The Bi<sub>Si</sub> defect in Cu<sub>2</sub>CdSiSe<sub>4</sub> (Pmn2<sub>1</sub>) (1 in 4) was studied in PBEsol+U, where its theoretical width of the largest electronic gap close to E<sub>F</sub> equals 0.792 eV and its theoretical HOMO-LUMO energy gap ΔE<sub>HL</sub> equals 0.000 eV.
Within HSE12s, the Cr<sub>V</sub> defect in V<sub>2</sub>MoSi (P4<sub>2</sub>/mmc) (1 in 16) (remark: doubtful: the average over energy may be far from the value at the Fermi level itself, and can even change the other way) is found to have a density of electronic states g(E) within roughly 0.4 eV on either side of the Fermi level of 0.365 states/eV per atom.
Within DFT-HSE06, Sr<sub>6</sub>As<sub>2</sub>PAt<sub>3</sub> (C2/m) is found to have an electron effective mass of 0.19 m_0.
The Cu<sub>Ta</sub> defect in B-Ta<sub>2</sub>O<sub>5</sub> (1 in 12) was studied in DFT-r2SCAN, where its theoretical width of the largest electronic gap close to E<sub>F</sub> equals 3.283 eV and its theoretical HOMO-LUMO energy gap ΔE<sub>HL</sub> equals 0.097 eV. When undoped Ta2O5 (phase not stated) is measured, the band gap is 3.9 eV.
The Zr<sub>Ag</sub> defect (site 1 of 2) in Ag<sub>3</sub>PS<sub>4</sub> (Pmn2<sub>1</sub>) (1 in 12) was studied in DFT-PBEsol, where its substitutional energy equals -0.99 eV.
Within DFT-r2SCAN, La<sub>2</sub>Rh<sub>3</sub>ZnP<sub>4</sub> (P-4m2) is found to have a density of electronic states g(E) within roughly 0.4 eV on either side of the Fermi level of 0.358 states/eV per atom.
A (101) slab of Sr<sub>4</sub>Ag (I4/m) (11.2 Å film) was studied in DFT-r2SCAN, where its E<sub>vac</sub> − E<sub>F</sub> equals 2.48 eV.
Within PET-OMAD-S (machine-learned potential), Mg<sub>4</sub>Pd<sub>2</sub>GaAl (P-6m2) (remark: without LO-TO splitting) is found to have a highest phonon wavenumber at q = 0 (without LO–TO splitting) of 313 cm-1.
Within DFT (LDA), a (11-20) slab of In<sub>3</sub>AlAs<sub>4</sub> (P3m1) (6.3 Å film) is found to have a theoretical lowest direct band-gap energy E<sub>dir</sub> of 1.003 eV.
A (10-10) slab of La<sub>2</sub>Cu<sub>3</sub>Ga<sub>6</sub> (P-62m) (19.7 Å film) was studied in DFT-r2SCAN, where its density of electronic states g(E) within roughly 0.2 eV on either side of the Fermi level equals 0.563 states/eV per atom.
Within PBEsol+SOC, Ta substituting for Mo in MoAgCl6 (R-3) (1 in 4) is found to have a density of electronic states g(E) within roughly 0.4 eV on either side of the Fermi level of 0.394 states/eV per atom, a net spin magnetisation per cell of 2.991 μ_B, a maximum site-projected spin moment of 0.869 μ_B and a maximum on-site orbital magnetic moment (absolute value) of 0.126 μ_B.
Hf3ZrW2Si6C12 (P31m) was studied in DFT-r2SCAN, where its density of electronic states g(E) within roughly 0.4 eV on either side of the Fermi level equals 0.231 states/eV per atom and its ΔH<sub>mix</sub> relative to HfZrSi<sub>2</sub>C<sub>4</sub> (P3m1) and HfWSi<sub>2</sub>C<sub>4</sub> (P3m1) equals -9.646 meV atom⁻¹.
The V<sub>Lu</sub><sup>0</sup> defect in LuIr<sub>3</sub>B<sub>2</sub> (P6/mmm) (36-atom cell) was studied in r2SCAN+SOC, where its density of electronic states g(E) within roughly 0.4 eV on either side of the Fermi level equals 0.344 states/eV per atom.
Within DFT (LDA), Cu<sub>2</sub>AgNi<sub>3</sub>O<sub>6</sub> (C2/m) (remark: doubtful: it includes the strain energy of another functional's geometry) is found to have a formation energy of -0.96 eV/atom.
Mn4Al4Si3Ge (I4mm) was studied in DFT-r2SCAN (remark: doubtful: it includes the strain energy of another functional's geometry), where its ΔH<sub>mix</sub> relative to MnAlGe (P4/nmm) and MnAlSi (P4/nmm) equals 8.016 meV atom⁻¹.
Within r2SCAN+rVV10, a (10-10) slab of TiNbNi<sub>2</sub>Zn<sub>2</sub> (P-3m1) (14.7 Å film) is found to have an E<sub>vac</sub> − E<sub>F</sub> of 4.91 eV.
Within DFT-HSE06, RbSb<sub>2</sub> (C2/m) is found to have a theoretical bandgap of 0.90 eV.
Within MS0, a (10-10) slab of Pd<sub>6</sub>Ge<sub>2</sub>Sb (P-62m) (18.5 Å film) is found to have a density of electronic states g(E) within roughly 0.2 eV on either side of the Fermi level of 0.216 states/eV per atom.
Within DFT-HSE06, Hf<sub>2</sub>Mo<sub>3</sub>Si (P6<sub>3</sub>/mmc) is found to have a density of electronic states g(E) within roughly 0.4 eV on either side of the Fermi level of 0.581 states/eV per atom.
A (10-11) slab of ZnBi<sub>2</sub>O<sub>6</sub> (P-31m) (9.7 Å film) was studied in DFT-PBEsol, where its ionization energy equals 7.32 eV.
Within PET-MAD-S 1.6 (machine-learned potential), LN-type ZnSnO<sub>3</sub> is found to have a bulk modulus of 189 GPa.
β-RbCrCl<sub>3</sub> (C2/m) was studied in r2SCAN+rVV10 (remark: not the ground state), where its formation energy equals -1.83 eV/atom.
MoRh2Co (I4/mmm) was studied in DFT-PBEsol, where its v<sub>L</sub> (polycrystal) equals 6.430 km s⁻¹, its shear sound speed (polycrystalline) equals 3.566 km s⁻¹ and its Debye temperature Θ<sub>D</sub> from the average sound velocity equals 501.1 K.
A (010) slab of Ga (Cmcm) (16.0 Å film) was studied in DFT-r2SCAN, where its E<sub>vac</sub> − E<sub>F</sub> equals 4.49 eV. Experiment gives Ga (Cmce) a work function of 4.2 eV.
A (100) slab of YZrBi (P4/nmm) (4.3 Å film) was studied in DFT-r2SCAN, where its average nearest-neighbor distance ⟨d<sub>NN</sub>⟩ equals 3.083 Å, its film thickness (nucleus to nucleus) equals 2.587 Å and its shortest interatomic distance equals 3.002 Å.
Within DFT-HSE06, the (110) surface of Ga2PBi (I-42d) (6.2 Å film) (remark: doubtful: it includes the strain energy of another functional's geometry) is found to have a surface energy per unit area of 0.56 J/m2.
A (010) slab of Ag<sub>2</sub>GeSSe<sub>2</sub> (Cmc2<sub>1</sub>) (7.1 Å film) was studied in r2SCAN+rVV10, where its ionization energy equals 5.64 eV.
The V<sub>Sb</sub><sup>0</sup> defect (next to 1 Al and 3 In) in InAlSb<sub>2</sub> (R3m) (32-atom cell) was studied in TASK, where its theoretical HOMO-LUMO energy gap ΔE<sub>HL</sub> equals 0.000 eV.
Within HISS, a (11-20) slab of CoRhF<sub>6</sub> (R-3) (5.0 Å film) is found to have a maximum site-projected spin moment of 3.193 μ_B.
The S<sub>O</sub> defect in Cs<sub>3</sub>TeO<sub>3</sub>F<sub>3</sub> (R3) (1 in 9) was studied in DD-PBE0, where its theoretical width of the largest electronic gap close to E<sub>F</sub> equals 5.699 eV and its theoretical HOMO-LUMO energy gap ΔE<sub>HL</sub> equals 5.699 eV.
Within DFT-HSE06, Y<sub>3</sub>Sc<sub>2</sub>InN<sub>6</sub> (Pmm2) is found to have a theoretical bandgap of 1.55 eV.
The V<sub>Al</sub><sup>0</sup> defect (6-fold site) in SrLa<sub>2</sub>Ag<sub>2</sub>Al<sub>7</sub> (C2/m) (36-atom cell, from the pure elements) was studied in PET-OMAD-S (machine-learned potential), where its E<sub>f</sub> equals 1.24 eV.